Computed values

In experiments on Be (P63/mmc), a = 2.286, c = 3.589 Å (hcp, single crystal, 300 K, single-crystal energy-dispersive XRD) and the density is 1.85 g/cm³ (α). When Be (space group No. 194) is calculated with DFT (PBEsol), the a-axis length is 2.255 Å, the cell length c is 3.557 Å, the ρ is 1.910 g/cc and the mean nearest-neighbour distance is 2.204 Å.
When GaBAs₂ (space group No. 160) (+1.6% (0001) biaxial strain) is calculated with r2SCAN meta-GGA, the a-axis length is 3.756 Å, the cell length c is 18.30 Å, the ρ is 5.133 g/cc, the mean nearest-neighbour distance is 2.191 Å, the shortest As nearest-neighbour distance is 2.069 Å and the maximum first-shell bond length around arsenic is 2.439 Å.
When InAl₂P₂As (space group No. 156) is calculated with DFT (PBEsol), the a-axis length is 4.003 Å, the cell length c is 9.868 Å, the ρ is 3.707 g/cc and the mean nearest-neighbour distance is 2.429 Å.
In experiments on NaBr (Fm-3m), a = 5.97 Å (298 K) and the density is 3.205 g/cm³ (rock salt, 295 K, X-ray density). When rock-salt NaBr is calculated with DFT (PBEsol), the a-axis length is 5.915 Å, the ρ is 3.302 g/cc, the mean nearest-neighbour distance is 2.958 Å and the average distance between Br and its 6 nearest neighbours is 2.958 Å.
When Al₄P₃As (space group No. 160) is calculated with r2SCAN meta-GGA, the a-axis length is 3.905 Å, the cell length c is 38.27 Å, the ρ is 2.719 g/cc and the mean nearest-neighbour distance is 2.378 Å.
In experiments on unstrained GaN (P63mc), the density is 6.11 g/cm³. In experiments on unstrained GaN (wurtzite, P63mc), a = 3.19, c = 5.19 Å (300 K). When wurtzite GaN (space group No. 186) (uniaxial strain ∥ [0001]: -1%) is calculated with DFT (PBEsol), the a-axis length is 3.189 Å, the cell length c is 5.134 Å, the ρ is 6.150 g/cc, the mean nearest-neighbour distance is 1.944 Å, the shortest N nearest-neighbour distance is 1.944 Å and the maximum first-shell bond length around nitrogen is 1.944 Å.
When BaS (Fm-3m) is measured, a = 6.386 Å (powder, XRD) and the density is 4.25 g/cm³ (given as specific gravity). We ran DFT (PBEsol) on rock-salt BaS (space group Fm-3m) and found that its a-axis length is 6.343 Å, its ρ is 4.409 g/cc, its mean nearest-neighbour distance is 3.172 Å and its average distance between Ba and its 6 nearest neighbours is 3.172 Å.
We ran DFT (PBEsol) on InAlO3 (space group R3m) (-1% biaxial strain in the (0001) plane) and found that its a-axis length is 3.210 Å, its cell length c is 18.08 Å, its ρ is 5.861 g/cc, its mean nearest-neighbour distance is 1.932 Å, its shortest O nearest-neighbour distance is 1.853 Å and its maximum first-shell bond length around oxygen is 1.905 Å.
In experiments on NaF (Fm-3m), a = 4.629 Å (rock salt) and the density is 2.79 g/cm³ (villiaumite, cubic). When rock-salt NaF is calculated with DFT (PBEsol), the a-axis length is 4.645 Å, the ρ is 2.783 g/cc, the mean nearest-neighbour distance is 2.323 Å and the average distance between F and its 6 nearest neighbours is 2.323 Å.
When Cs2AgBiCl6 (Fm-3m) is measured, a = 10.777 Å (double perovskite). We ran DFT (PBEsol) on Cs₂AgBiCl₆ double perovskite (space group No. 225) and found that its a-axis length is 10.67 Å, its ρ is 4.344 g/cc, its mean nearest-neighbour distance is 2.873 Å, its shortest Cs nearest-neighbour distance is 3.774 Å and its maximum first-shell bond length around cesium is 3.774 Å.
Experimentally, PbSb2O6 (P-31m) has a = 5.3, c = 5.37 Å (PbSb2O6 type). When PbSb2O6 (space group P-31m) is calculated with DFT (PBEsol), the a-axis length is 5.334 Å, the cell length c is 5.366 Å, the ρ is 6.866 g/cc, the mean nearest-neighbour distance is 2.070 Å, the shortest Pb nearest-neighbour distance is 2.555 Å and the maximum first-shell bond length around lead is 2.555 Å.
Experimentally, CaC2 (tetragonal, I4/mmm) at ambient pressure has a = 3.878, c = 6.383 Å and a density of 2.22 g/cm³ (298 K). We ran r2SCAN meta-GGA on CaC₂-I (P = 5 GPa) and found that its a-axis length is 3.761 Å, its cell length c is 6.314 Å, its ρ is 2.384 g/cc, its mean nearest-neighbour distance is 1.678 Å, its shortest Ca nearest-neighbour distance is 2.532 Å and its maximum first-shell bond length around calcium is 2.732 Å.